Simulation summary

Calculations on Ag2B2SeS3 [C2] (temperature: 300) with HSE06 hybrid DFT yield a lattice thermal conductivity in its best direction at 300 K by the Boltzmann equation in HSE06 of 1.96 W/(m K), a mean lattice thermal conductivity with one isotope of each element at 300 K by the Boltzmann equation in HSE06 of 1.85 W/(m K), a share of the heat-carrying phonons' scattering that is by four-phonon collisions at 300 K by the Boltzmann equation in HSE06 of 21.4 %, a free path beyond which half of the heat is carried at 300 K by the Boltzmann equation in HSE06 of 9.6 nm, a lattice thermal conductivity along a at 300 K by the Boltzmann equation in HSE06 of 1.61 W/(m K) and a lattice thermal conductivity along b at 300 K by the Boltzmann equation in HSE06 of 1.96 W/(m K).

With HSE06 hybrid DFT, we obtain for TiC2O6 [Pa-3] (temperature: 300) a lattice thermal conductivity in its best direction at 300 K by the Boltzmann equation in HSE06 of 1.45 W/(m K), a mean lattice thermal conductivity with one isotope of each element at 300 K by the Boltzmann equation in HSE06 of 1.46 W/(m K), a share of the heat-carrying phonons' scattering that is by four-phonon collisions at 300 K by the Boltzmann equation in HSE06 of 32.8 %, a free path beyond which half of the heat is carried at 300 K by the Boltzmann equation in HSE06 of 3.4 nm, a lattice thermal conductivity along a at 300 K by the Boltzmann equation in HSE06 of 1.45 W/(m K) and a lattice thermal conductivity along b at 300 K by the Boltzmann equation in HSE06 of 1.45 W/(m K).

Calculations on Sc2GeO5 [C2/c] (temperature: 300) with HSE06 hybrid DFT yield a lattice thermal conductivity in its best direction at 300 K by the Boltzmann equation in HSE06 of 10.73 W/(m K), a mean lattice thermal conductivity with one isotope of each element at 300 K by the Boltzmann equation in HSE06 of 9.92 W/(m K), a share of the heat-carrying phonons' scattering that is by four-phonon collisions at 300 K by the Boltzmann equation in HSE06 of 3.0 % and a free path beyond which half of the heat is carried at 300 K by the Boltzmann equation in HSE06 of 81.7 nm.

With HSE06 hybrid DFT, we obtain for Hf3Lu4O12 [P-1] a lattice thermal conductivity in its best direction at 300 K by the Boltzmann equation in HSE06 of 3.58 W/(m K).

Calculations on ZnSiAsP [I212121] with HSE06 hybrid DFT yield a lattice thermal conductivity in its best direction at 300 K by the Boltzmann equation in HSE06 of 20.29 W/(m K) and a rise in the lattice thermal conductivity in HSE06 at 300 K with one isotope of each element of 3.36 %.

When Si3N4 (P63/m) is measured, the thermal conductivity is 69 W/(m K) (in the basal plane, 300 K). With HSE06 hybrid DFT, we obtain for β-Si3N4 (temperature: 300, grain: 1) a lattice thermal conductivity in its best direction at 300 K by the Boltzmann equation in HSE06 of 325.25 W/(m K), a mean lattice thermal conductivity with one isotope of each element at 300 K by the Boltzmann equation in HSE06 of 210.91 W/(m K), a share of the heat-carrying phonons' scattering that is by four-phonon collisions at 300 K by the Boltzmann equation in HSE06 of 1.8 %, a free path beyond which half of the heat is carried at 300 K by the Boltzmann equation in HSE06 of 240.3 nm, a lattice thermal conductivity along a at 300 K by the Boltzmann equation in HSE06 of 137.87 W/(m K) and a lattice thermal conductivity along b at 300 K by the Boltzmann equation in HSE06 of 137.87 W/(m K).

Calculations on hexagonal La2O3 [P-3m1] (temperature: 300) with HSE06 hybrid DFT yield a lattice thermal conductivity in its best direction at 300 K by the Boltzmann equation in HSE06 of 3.34 W/(m K), a mean lattice thermal conductivity with one isotope of each element at 300 K by the Boltzmann equation in HSE06 of 3.26 W/(m K), a share of the heat-carrying phonons' scattering that is by four-phonon collisions at 300 K by the Boltzmann equation in HSE06 of 20.3 %, a free path beyond which half of the heat is carried at 300 K by the Boltzmann equation in HSE06 of 7.8 nm, a lattice thermal conductivity along a at 300 K by the Boltzmann equation in HSE06 of 3.34 W/(m K) and a lattice thermal conductivity along b at 300 K by the Boltzmann equation in HSE06 of 3.34 W/(m K).

Calculations on SnZn2GeP4 [I-4] (temperature: 300, grain: 2) with HSE06 hybrid DFT yield a lattice thermal conductivity in its best direction at 300 K by the Boltzmann equation in HSE06 of 33.01 W/(m K), a mean lattice thermal conductivity with one isotope of each element at 300 K by the Boltzmann equation in HSE06 of 35.76 W/(m K), a share of the heat-carrying phonons' scattering that is by four-phonon collisions at 300 K by the Boltzmann equation in HSE06 of 9.4 %, a free path beyond which half of the heat is carried at 300 K by the Boltzmann equation in HSE06 of 463.2 nm, a lattice thermal conductivity along a at 300 K by the Boltzmann equation in HSE06 of 33.00 W/(m K) and a lattice thermal conductivity along b at 300 K by the Boltzmann equation in HSE06 of 33.00 W/(m K).

With HSE06 hybrid DFT, we obtain for Ta3LiO8 [C2/c] a lattice thermal conductivity in its best direction at 300 K by the Boltzmann equation in HSE06 of 3.36 W/(m K).

With HSE06 hybrid DFT, we obtain for Ga3Os [P42/mnm] a lattice thermal conductivity in its best direction at 300 K by the Boltzmann equation in HSE06 of 7.58 W/(m K).

With HSE06 hybrid DFT, we obtain for VMg2N3 [Cmc21] a lattice thermal conductivity in its best direction at 300 K by the Boltzmann equation in HSE06 of 36.60 W/(m K).

With HSE06 hybrid DFT, we obtain for Al2Se3 [Cc] a lattice thermal conductivity in its best direction at 300 K by the Boltzmann equation in HSE06 of 6.31 W/(m K) and a rise in the lattice thermal conductivity in HSE06 at 300 K with one isotope of each element of 2.42 %.